Calculated properties

With r2SCAN+D3(BJ), we obtain for NOCl (nitrosyl chloride) (Pnma) (at a pressure of 1 GPa) a V/N of 16.8 Å^3/atom.

With PBEsol+U, we obtain for ScCr2AlO6 (R3) a maximum site-projected spin moment of 2.925 Bohr magnetons.

Calculations on Mn3Si (trimanganese silicide) (Fm-3m) ((001) in-plane biaxial strain of +1%, no out-of-plane cell relaxation) with DFT-PBEsol (remark: doubtful) yield a calculated bandgap of 0.00 eV. As measured, unstrained Mn3Si (Fm-3m) has a band gap of 0 eV (a metal, no gap).

Calculations on CrAs (I41md) with DFT-PBEsol (remark: doubtful: two programs disagree under PBEsol) yield a 589 nm extinction coefficient of 2.383.

Calculations on InB3N4 (Imm2) with r2SCAN+D3(BJ) (remark: doubtful: the gap is so narrow that the bands may be inverted) yield a hole eff. mass (directional harmonic avg.) of 0.556 mₑ.

With DFT-r2SCAN, we obtain for In2FeCo9N3 (P-3m1) a net magnetic moment μ of 0.98 μB per atom.

Calculations on Cd2ScPd3 (P4/mmm) (constrained to the Mg2ScPd3 lattice) with DFT-HSE06 yield a DOS within ~0.2 eV of EF of 0.336 states/eV per atom.

With DFT-PBEsol, we obtain for KLaCl4 (P4/mmm) a shear modulus (VRH average) of 14.53 GPa, a VRH Young's modulus of 37.64 GPa, an elastic stiffness constant C11 of 62.28 GPa, an elastic stiffness constant C12 of 33.03 GPa and an elastic stiffness constant C13 of 14.40 GPa.

Calculations on Hf2PtS6 (R-3) with r2SCAN+D3(BJ) (remark: doubtful) yield an average electron effective mass of 1.22 mₑ.

Calculations on YPd2Ge2 (P4/nmm) with DFT-PBEsol yield an elastic stiffness constant C33 of 154.9 GPa, an elastic stiffness constant C44 of 43.15 GPa, a Poisson's ratio (Voigt–Reuss–Hill average) of 0.393, a vL (polycrystal) of 4.503 km s⁻¹, a transverse sound velocity vt of the polycrystalline aggregate of 1.891 km s⁻¹ and a θD from elastic constants of 243.2 K.

With PET-MAD-S 1.6 (machine-learned potential), we obtain for La2Pt2Pd4B (I4/mmm) ((001) in-plane biaxial strain of +2%, no out-of-plane cell relaxation) an E_strain of 12.15 meV atom⁻¹ and a half-trace of the in-plane stress tensor (compression negative) of 5.285 GPa.

With PET-MAD-S 1.6 (machine-learned potential), we obtain for alpha-molybdenum diboride a V/N of 8.8 Å^3/atom. Experimentally, it has a volume of 8.27 Å³/atom (diffraction).

Calculations on SnZnSe2 (P3m1) (at a pressure of 2 GPa) with r2SCAN+D3(BJ) yield a V/N of 25.8 Å^3/atom.

With SOGGA, we obtain for LaCe2Fe3Ge9 (Fmm2) a DOS within ~0.4 eV of EF of 1.400 states/eV per atom.

With B3PW91, we obtain for TlC4O2F2 (P-1) (+1.5% uniaxial strain along [010], other dimensions held) a calculated bandgap of 4.40 eV.

Calculations on SrSnO3 (Imma) with WC (remark: doubtful) yield a hole eff. mass (directional harmonic avg.) of 1.649 mₑ.